Calculated properties

crystal & symmetry & case & experiment & theory & remark & average volume per atom [Å³/atom] \\
\hline
K$_2$N$_2$Cl & C2/m & +1.5% axial strain in the [100] direction & - & PBEsol & - & 23 \\
ordered CaI$_{1.5}$Br$_{0.5}$ & P$\bar{3}$m1 & - & - & LDA & - & 32 \\
PtCePO & P4/nmm & at p = 16 GPa & - & PBEsol & - & 14 \\
Ru$_2$HgP & Cmcm & - & - & PBEsol & - & 15 \\
Ti4N3 & I4/mmm & at 10 GPa & - & GFN1-xTB (tight binding) & - & 10 \\
lithium aluminium oxide & P6$_3$/mmc & - & LiAlO2 (P41212): volume = 10.43 Å³/atom (345 K, diffraction) & MS2 & - & 10 \\
TiCdTeO$_6$ & P$\bar{3}$1c & - & - & SevenNet-l3i5 (machine-learned potential) & - & 13 \\
Ca$_3$SiO & Imma & - & Ca3SiO (Pnma): volume = 20.98 Å³/atom (diffraction) & r2SCAN & - & 21 \\
FeNa$_2$H$_4$ & Fmmm & spin spiral, turn angle 120° & - & LDA & - & 9 \\
GaScRbF$_7$ & Amm2 & -2.4% axial strain in the [001] direction & - & HSE06 & - & 13 \\
Ga$_3$Y & Pm$\bar{3}$m & - & - & LDA & - & 18 \\
TaBaP$_2$ & R$\bar{3}$m & - & - & r2SCAN & - & 22 \\
niobium diarsenide & Pa$\bar{3}$ & - & NbAs2 (C2/m): volume = 18.01 Å³/atom (295 K, diffraction) & PET-OMat-S (machine-learned potential) & - & 22 \\
FeRu3Al12 & Amm2 & -0.75% biaxial strain in the (001) plane & - & r2SCAN & - & 17 \\
Au$_3$PS$_4$ & P$\bar{4}$3m & - & - & r2SCAN & - & 21 \\
Sn$_2$BiScBa$_2$O$_9$ & Cmmm & - & - & r2SCAN & - & 14 \\
Pt$_3$TiS$_3$Te$_4$Se & Cm & +1.6% equibiaxial strain in (100) & - & rev-vdW-DF2 & - & 23 \\
RuPt$_9$Mg$_2$ & P4/mmm & - & - & r2SCAN+SOC & - & 15 \\
NiIn$_2$Co$_5$ & R3m & +1% equibiaxial strain in (10$\bar{1}$0) & - & PET-OMat-S (machine-learned potential) & - & 14 \\
MoNbTi$_2$Se$_8$ & Cm & - & - & r2SCAN+rVV10 & - & 22 \\
Cu$_{12}$Mn$_3$Sc & P4/mmm & - & - & MACE-MPA-0 (machine-learned potential) & not the ground state & 13 \\
Ni$_4$Os & Immm & - & - & PET-OMat-S (machine-learned potential) & - & 12 \\
IrSb & F$\bar{4}$3m & - & - & r2SCAN+SOC & - & 25 \\
AlCo$_3$W$_2$ & P4/mmm & - & - & TM & - & 12 \\